Calculations on orthorhombic Sr2Si in Pnma with PET-OMAD-S (machine-learned potential) (remark: without LO-TO splitting) yield a top optical phonon of 248 cm⁻¹.

Calculations on L12 TiPd3 in Pm-3m (+1.6% uniaxial strain along [001]) with LDA yield a mean Fermi velocity of 2.596 10⁵ m/s, an energy relative to the unstrained cell of 2.264 meV/atom and a uniaxial stress, positive in tension of 3.343 GPa.

With optB86b-vdW, we obtain for orthorhombic IrSi in Pnma (keeping the NiSi lattice) a density of states within about 0.2 eV of the Fermi level of 0.493 states/eV per atom.

With GGA-PBEsol, we obtain for tetragonal Co2ZrSi2 in I4/mmm a density of 6.698 g/cm³, a mean distance to the nearest neighbour of 2.350 Å, a lattice constant a of 3.705 Å, a lattice constant c of 9.584 Å and a mean distance from the Zr site to its 16 nearest neighbours of 2.949 Å.

With AM05, we obtain for α-MgH2 in P42/mnm (+4.5% shear strain between [001] and [100]) an energy relative to the unstrained cell of 2.283 meV/atom and a shear stress of 1.578 GPa.

Calculations on fluorite-type LuH2 in Fm-3m with PET-MAD-S 1.6 (machine-learned potential) (remark: without LO-TO splitting) yield a top optical phonon of 1245 cm⁻¹. In the lab, LuH2 (Fm-3m) shows a highest zone-centre phonon of 1200 cm⁻¹ (powder, Raman spectroscopy).

With PET-OMAD-S (machine-learned potential), we obtain for Rb4Br3F in Pm-3m a shear modulus (Hill average) of 8.30 GPa, a Young's modulus (Hill average) of 21.08 GPa, a highest zone-centre vibration of the computed cell of 109.8 cm⁻¹, a Poisson's ratio (Hill average) of 0.270, a longitudinal speed of sound in a polycrystal of 2.793 km/s and a transverse speed of sound in a polycrystal of 1.569 km/s.

Calculations on hexagonal NiTe with r²SCAN yield a density of states within about 0.2 eV of the Fermi level of 0.614 states/eV per atom, a shear modulus (Hill average) of 34.51 GPa, a Young's modulus (Hill average) of 93.41 GPa, an elastic constant C11 of 168.2 GPa, an elastic constant C12 of 92.29 GPa and an elastic constant C13 of 71.93 GPa.